Calculated properties

- Ag (space group R-3m): DFT (PBEsol) lattice parameter a 2.850 Å, lattice parameter c 21.29 Å, ρ 10.76 g/cm3, average nearest-neighbor distance 2.850 Å; vs measured: Ag (Fm-3m): density = 10.5 g/cm³ (bulk)
- PbSnSb2 (space group R3m), at 3 GPa: PBE+D3(BJ) lattice parameter a 4.161 Å, lattice parameter c 27.73 Å, ρ 6.822 g/cm3, average nearest-neighbor distance 2.838 Å, shortest Pb nearest-neighbour distance 2.943 Å, maximum distance from Pb to its first-shell neighbors 2.943 Å
- Nb2WCN2 (space group P3m1): DFT (PBEsol) lattice parameter a 2.924 Å, lattice parameter c 8.567 Å, ρ 10.73 g/cm3, average nearest-neighbor distance 2.189 Å
- YSc2InN4 (space group I-4m2): DFT (PBEsol) lattice parameter a 4.620 Å, lattice parameter c 9.225 Å, ρ 5.897 g/cm3, average nearest-neighbor distance 2.237 Å
- Rb3V2O2F7 (space group C2/c): PBE+U lattice parameter a 6.168 Å, b lattice parameter 10.64 Å, lattice parameter c 15.05 Å, β (conventional cell) 90.70 °
- BaPbZr2O6 (space group Cm): r2SCAN meta-GGA lattice parameter a 5.980 Å, b lattice parameter 5.914 Å, lattice parameter c 8.366 Å, ρ 6.993 g/cm3, average nearest-neighbor distance 2.165 Å, β (conventional cell) 90.10 °
- moissanite-6H (SiC): DFT (PBEsol) lattice parameter a 3.081 Å, lattice parameter c 15.12 Å, ρ 3.216 g/cm3, average nearest-neighbor distance 1.886 Å, minimum distance from Si to any other atom 1.885 Å; vs measured: a = 3.081, c = 15.117 Å (α), density = 3.21 g/cm³ (6H)
- GeSe2 (space group I-42d), +1.5% [001] uniaxial strain: DFT (PBE) lattice parameter a 5.993 Å, lattice parameter c 9.796 Å, ρ 4.353 g/cm3, average nearest-neighbor distance 2.403 Å, shortest Se nearest-neighbour distance 2.403 Å, maximum distance from Se to its first-shell neighbors 2.403 Å; vs measured: unstrained GeSe2 (I-42d): a = 5.731, c = 9.691 Å (powder X-ray diffraction); unstrained GeSe2 (amorphous): density = 4.22 g/cm³
- SnSi3O8 (space group Immm): DFT (PBE) lattice parameter a 5.688 Å, b lattice parameter 6.116 Å, lattice parameter c 6.329 Å, ρ 4.992 g/cm3, average nearest-neighbor distance 1.813 Å, shortest O nearest-neighbour distance 1.768 Å
- W2MoO9 (space group P-3m1), +1.2% biaxial strain in the (11-20) plane: DFT (PBEsol) lattice parameter a 5.413 Å, lattice parameter c 6.663 Å, ρ 6.032 g/cm3, average nearest-neighbor distance 1.888 Å, shortest O nearest-neighbour distance 1.879 Å, maximum distance from O to its first-shell neighbors 1.962 Å
- HfW2MoN4 (space group P-3m1), +2.4% (11-20) biaxial strain: r2SCAN meta-GGA lattice parameter a 2.926 Å, lattice parameter c 11.87 Å, ρ 13.45 g/cm3, average nearest-neighbor distance 2.220 Å, shortest Mo nearest-neighbour distance 2.224 Å, maximum distance from Mo to its first-shell neighbors 2.232 Å
- hexagonal antiperovskite Ba3NBi: DFT (PBE) lattice parameter a 7.765 Å, lattice parameter c 6.800 Å, ρ 5.939 g/cm3, average nearest-neighbor distance 2.952 Å; vs measured: a = 7.611, c = 6.679 Å (2H, BaNiO3 type)
- GeSi2 (space group P3m1), +1% [0001] uniaxial strain: DFT (PBEsol) lattice parameter a 3.886 Å, lattice parameter c 9.622 Å, ρ 3.400 g/cm3, average nearest-neighbor distance 2.379 Å, shortest Ge nearest-neighbour distance 2.390 Å, maximum distance from Ge to its first-shell neighbors 2.418 Å
- Au3Cd (space group Pm-3m), at 6 GPa: DFT (PBE) lattice parameter a 4.148 Å, ρ 16.37 g/cm3, average nearest-neighbor distance 2.933 Å, shortest Cd nearest-neighbour distance 2.933 Å, maximum distance from Cd to its first-shell neighbors 2.933 Å, relative volume change -4.395 %
- HfZrO4 (space group I41/a), -0.5% uniaxial strain along [001]: DFT (PBE) lattice parameter a 5.102 Å, lattice parameter c 10.46 Å, ρ 8.143 g/cm3, average nearest-neighbor distance 2.067 Å, shortest O nearest-neighbour distance 2.064 Å, maximum distance from O to its first-shell neighbors 2.083 Å
- YLuO3 (space group R-3c): DFT (PBEsol) lattice parameter a 5.808 Å, lattice parameter c 14.16 Å, ρ 7.513 g/cm3, average nearest-neighbor distance 2.157 Å
- YCl (space group R-3m): r²SCAN+D3(BJ) lattice parameter a 3.734 Å, lattice parameter c 27.79 Å, ρ 3.692 g/cm3, average nearest-neighbor distance 2.761 Å
- Cu3Au-type Pt3Sn: DFT (PBEsol) lattice parameter a 4.007 Å, ρ 18.18 g/cm3, average nearest-neighbor distance 2.833 Å; vs measured: a = 3.99 Å (cP4)
- ordered Si0.5Ge0.25Sn0.25 (space group P3m1), +2.4% (11-20) biaxial strain: r2SCAN meta-GGA lattice parameter a 4.092 Å, lattice parameter c 13.88 Å, ρ 4.168 g/cm3, average nearest-neighbor distance 2.494 Å, shortest Sn nearest-neighbour distance 2.620 Å, maximum distance from Sn to its first-shell neighbors 2.739 Å
- Ti3PdSi4 (space group Pm), +2% (001) biaxial strain: r2SCAN meta-GGA lattice parameter a 5.038 Å, b lattice parameter 3.742 Å, lattice parameter c 6.367 Å, ρ 5.013 g/cm3, average nearest-neighbor distance 2.499 Å, shortest Pd nearest-neighbour distance 2.534 Å
- NbMoO4, 2D sheet: DFT (PBEsol) lattice parameter a 2.871 Å, b lattice parameter 4.981 Å, average nearest-neighbor distance 2.026 Å, distance between the outermost atomic planes 2.372 Å, shortest Nb nearest-neighbour distance 2.042 Å, maximum distance from Nb to its first-shell neighbors 2.068 Å
- LiNbSO (space group Pmm2), -2.4% uniaxial strain along [100]: DFT (PBE) lattice parameter a 3.136 Å, b lattice parameter 3.725 Å, lattice parameter c 5.191 Å, ρ 4.050 g/cm3, average nearest-neighbor distance 2.073 Å, shortest S nearest-neighbour distance 2.387 Å
- delta-NbN: DFT (PBE) lattice parameter a 4.419 Å, ρ 8.229 g/cm3, average nearest-neighbor distance 2.210 Å, minimum distance from Nb to any other atom 2.210 Å; vs measured: a = 4.392 Å (NaCl type), density = 8.4 g/cm³ (fcc, 298 K)
- V2O5 (space group I4/mmm), at 8 GPa: DFT (PBEsol) lattice parameter a 4.902 Å, lattice parameter c 8.394 Å, ρ 2.995 g/cm3, average nearest-neighbor distance 1.748 Å, shortest V nearest-neighbour distance 1.710 Å, maximum distance from V to its first-shell neighbors 1.776 Å; vs measured: V2O5 (Pmmn) at ambient pressure: density = 3.35 g/cm³ (298 K)
- PbVO2S (space group P4/mmm), at 6 GPa: DFT (PBE) lattice parameter a 3.866 Å, lattice parameter c 4.787 Å, ρ 7.479 g/cm3, average nearest-neighbor distance 2.185 Å, shortest Pb nearest-neighbour distance 2.734 Å, maximum distance from Pb to its first-shell neighbors 2.734 Å
- TaWMo (space group Fmm2), -1.6% (001) biaxial strain: DFT-LDA lattice parameter a 3.112 Å, b lattice parameter 4.437 Å, lattice parameter c 13.57 Å, ρ 16.34 g/cm3, average nearest-neighbor distance 2.698 Å, shortest W nearest-neighbour distance 2.693 Å
- MgGeO3 (space group I4/mcm), at 10 GPa: DFT (PBE) lattice parameter a 5.083 Å, lattice parameter c 7.309 Å, ρ 5.098 g/cm3, average nearest-neighbor distance 1.925 Å, shortest Mg nearest-neighbour distance 2.201 Å, maximum distance from Mg to its first-shell neighbors 2.201 Å; vs measured: MgGeO3 (ilmenite, R-3) at ambient pressure: density = 4.97 g/cm³
- GeBr4 (space group P2_1/c), +3% (001) biaxial strain: r²SCAN+D3(BJ) lattice parameter a 10.44 Å, b lattice parameter 6.946 Å, lattice parameter c 10.11 Å, ρ 3.645 g/cm3, average nearest-neighbor distance 2.282 Å, shortest Ge nearest-neighbour distance 2.279 Å; vs measured: GeBr4 (P21/c): a = 10.183, b = 6.779, c = 10.292 Å (single crystal, 93 K, single-crystal X-ray diffraction, on the paper's own axes)
- In6GaP5As2 (space group I4mm): r2SCAN meta-GGA lattice parameter a 3.865 Å, lattice parameter c 39.68 Å, ρ 5.959 g/cm3, average nearest-neighbor distance 2.640 Å
- tetragonal perovskite BaTiO3, -1.2% (110) biaxial strain: DFT (PBE) lattice parameter a 3.973 Å, lattice parameter c 4.152 Å, ρ 5.908 g/cm3, average nearest-neighbor distance 2.085 Å, shortest Ba nearest-neighbour distance 2.790 Å, maximum distance from Ba to its first-shell neighbors 2.955 Å; vs measured: unstrained BaTiO3 (P4mm): a = 3.992, c = 4.027 Å (powder, 295 K, XRD peak positions); unstrained BaTiO3 (tetragonal, P4mm): density = 5.9988 g/cm³ (single crystal, 298 K)
- Li2BiNbO6 (space group R-3): DFT (PBE) lattice parameter a 5.266 Å, lattice parameter c 14.45 Å, ρ 5.909 g/cm3, average nearest-neighbor distance 1.987 Å, shortest Nb nearest-neighbour distance 1.995 Å, maximum distance from Nb to its first-shell neighbors 1.995 Å
- SnGeBi2Te5 (space group Cm): DFT (PBEsol) lattice parameter a 13.66 Å, b lattice parameter 6.181 Å, lattice parameter c 9.623 Å, ρ 7.094 g/cm3, average nearest-neighbor distance 2.945 Å, β (conventional cell) 134.1 °